{"formula": "ordered Mg0.5Zn0.5O", "sg": "P3m1", "experiment": "Mg0.5Zn0.5O (alloy, P63mc): band gap = 4.5 eV (film)", "xc": "PBEsol", "computed min. direct gap [eV]": 1.705}
{"formula": "CdBe3SSe3", "sg": "R3m", "xc": "PBE0@PBE", "computed min. direct gap [eV]": 4.102}
{"formula": "ordered Sn0.5Si0.5O2", "sg": "I4_1md", "case": "biaxial ε_∥ = -1.2%, (001) plane", "xc": "HSE06@PBE", "computed min. direct gap [eV]": 4.498}
{"formula": "CdZnSSe", "sg": "P3m1", "case": "with the lattice vectors of MgZnSSe", "experiment": "Cd0.5Zn0.5S0.5Se0.5 (wurtzite, P63mc): band gap = 2.43 eV (film, 300 K, optical transmission)", "xc": "HSE06@PBE", "computed min. direct gap [eV]": 1.976}
{"formula": "ZrSn3S8", "case": "isolated sheet", "xc": "PBE", "computed min. direct gap [eV]": 1.213}
{"formula": "GeBi2Sb2Se7", "sg": "P3m1", "xc": "HSE06@PBE", "remark": "doubtful: the step to a band edge, which was taken from another method's bands, may not hold here", "computed min. direct gap [eV]": 0.328}
{"formula": "GeSi2N4", "sg": "Pm", "case": "under biaxial strain of +1.5% in the (100) plane, other dimensions fixed", "xc": "GFN1-xTB (tight binding)", "computed min. direct gap [eV]": 3.818}
{"formula": "WMo2Te6", "sg": "P3m1", "xc": "PBE0@PBE", "computed min. direct gap [eV]": 2.172}
{"formula": "ordered Mo0.5W0.5Te2", "case": "isolated sheet", "xc": "HSE06@PBE", "computed min. direct gap [eV]": 1.732}
{"formula": "AlBN2", "sg": "Imm2", "case": "+1.6% [010] uniaxial strain, lateral dimensions fixed", "xc": "r2SCAN+D3(BJ)", "computed min. direct gap [eV]": 3.320}
{"formula": "Bi2Te2S", "sg": "R-3m", "experiment": "band gap = 0.22 eV (polycrystal, from the Seebeck coefficient against temperature)", "xc": "GW (G0W0@PBE)", "computed min. direct gap [eV]": 0.326}
{"formula": "CrSi2 (chromium disilicide)", "sg": "P6_422", "case": "uniaxial [0001] strain of -1.2%", "experiment": "unstrained CrSi2 (P6222): smallest direct gap = 0.67 eV (optical absorption)", "xc": "HSEsol", "computed min. direct gap [eV]": 1.559}
{"formula": "BaCaZr2O6", "sg": "Amm2", "xc": "BLYP", "computed min. direct gap [eV]": 3.676}
{"formula": "B3NP2", "sg": "Imm2", "case": "biaxial ε_∥ = +2%, (100) plane", "xc": "PBE", "computed min. direct gap [eV]": 0.885}
{"formula": "YSi2NbO8", "sg": "I-4", "case": "biaxial ε_∥ = -3.6%, (001) plane", "xc": "PBE0", "computed min. direct gap [eV]": 5.371}
{"formula": "GeSi5", "sg": "P3m1", "case": "under an applied pressure of 1 GPa", "xc": "GLLB-SC", "computed min. direct gap [eV]": 1.764}